Simulation summary

In the lab, TaCl4 (C2/m) shows a = 11.898, b = 6.775, c = 8.145 Å (diffraction cell quoted from ICSD 402406, on the paper's own axes). Calculations on TaCl4 [C2/m, #12] with AM05 (remark: it relaxed far from the starting structure) yield a cell length a of 18.489 Å, a unit cell dimension b of 6.762 Å, a c-axis lattice parameter of 11.720 Å and an angle between the a and c axes of 129.45 °.
Calculations on spinel HgCr2Se4 with revPBE yield a heat of formation of -0.41 eV atom⁻¹.
When CdS (P63mc) is measured, the band gap is 2.4 eV (greenockite). With PBE0, we obtain for wurtzite CdS (cell and ions relaxed in r2SCAN+rVV10) a calculated direct band gap of 2.87 eV.
Calculations on HoB2 [P6/mmm] with r2SCAN0 yield a heat of formation of -0.68 eV atom⁻¹.
Calculations on O'3-NaNiO2 [C2/m] with PBE0 yield a stiffness matrix element C33 of 223 GPa, a stiffness matrix element C44 of 68.6 GPa and a stiffness matrix element C66 of 95.4 GPa.
When PbFe12O19 (P63/mmc) is measured, the volume is 10.44 Å³/atom (diffraction). Calculations on magnetoplumbite (PbFe12O19) with PBE0 yield a volume of 10.8 A^3/atom.
In experiments on NaBr (Fm-3m), the volume is 26.64 Å³/atom (diffraction). Calculations on rock-salt NaBr [Fm-3m] with PBE yield a volume of 27.4 A^3/atom.
Calculations on V2AlC MAX phase [P63/mmc] with BLYP yield a stiffness matrix element C33 of 287 GPa, a stiffness matrix element C44 of 129 GPa and a stiffness matrix element C66 of 119 GPa.